Ge2 Si3 Sn2 (R3m, no. 160)
functional: SevenNet-l3i5 (machine-learned potential)
softest optical mode frequency at q = 0 (negative if unstable): 27.18 1/cm

C2H6O6 (P21/c, no. 14)
functional: DFT-LDA
remark: doubtful: it includes the strain energy of another functional's geometry
E_f: -1.3 eV per atom
measured: formation enthalpy -1426 kJ/mol (298 K, combustion calorimetry)

orthorhombic CaZrO3, +1.6% uniaxial strain along [010], other dimensions held
functional: DFT (PBEsol)
computed Eg^dir: 4.015 eV

ordered Ga0.5In0.5P0.75As0.25 (I-4m2, no. 119)
functional: vdW-DF3-opt2
remark: doubtful: it includes the strain energy of another functional's geometry
E_f: -0.2 eV per atom

Ni (Fm-3m, no. 225)
functional: WC
net magnetization: 0.6 μB per atom
measured: saturation moment per atom 0.606 μB (fcc, 0 K)

Al1 Sb1 Se4 (P2/m, no. 10)
functional: optB88-vdW
electronic DOS in a window of about ±0.2 eV centered on the Fermi energy: 0.421 states/eV per atom

Ba3 Br2 Si1 (Immm, no. 71)
functional: hybrid DFT (HSE06)
computed E_gap: 0.3 eV

Al2 Li2 S6 Si1 (Cc, no. 9), on the lattice of Li2Ga2SiS6
functional: DFT (PBEsol)
average electron effective mass: 0.41 m_e

La1 Nb1 O6 Ti1 (P-31c, no. 163)
functional: DD-PBE0
computed Eg^dir: 5.582 eV

B2 Ca1 La1 Ni6 Pt2 (P6/mmm, no. 191), +1% biaxial strain in the (0001) plane
functional: PBEsol+DMFT
maximum dynamically screened moment of a d shell in the paramagnetic state: 0.031 μ_B
maximum instantaneous local moment of a d shell: 1.016 μ_B
mass enhancement m*/m: 1.232

Cs1 P2 Tl1 Zn2 (P-3m1, no. 164)
functional: DFT (r2SCAN)
remark: without LO-TO splitting
highest phonon wavenumber at q = 0 (without LO–TO splitting): 332 1/cm

kesterite-type Cu2ZnGeTe4, +1.5% uniaxial strain along [001]
functional: DFT (r2SCAN)
cell volume per atom: 27 Å³/atom

Al6 P1 Sb5 (Pmmm, no. 47), at 6 GPa
functional: BEEF-vdW
electronic DOS in a window of about ±0.4 eV centered on the Fermi energy: 0.463 states/eV per atom

Au1 Cu3 La4 Rh2 (Cm, no. 8), +2% biaxial strain in the (001) plane
functional: DFT (PBEsol)
longest La bond length in the first coordination shell: 3.377 Å
ε⊥ (normal to the (001) plane): -2.435 %

Cr1 F6 Zn1 (R-3, no. 148)
functional: r²SCAN+rVV10
net magnetization: 0.2 μB per atom

Co1 Fe2 (P-3m1, no. 164)
functional: DFT (r2SCAN)
net magnetization: 2.4 μB per atom